Simulation summary

## Gd2Ti2O7 in Fd-3m
r²SCAN+U results
formation enthalpy: -3.62 eV per atom
measured: formation enthalpy = -3823 kJ/mol (high-temperature oxide melt solution calorimetry)

## HfTaSi in P4/nmm, #129
DFT-r2SCAN results
formation enthalpy: -0.70 eV per atom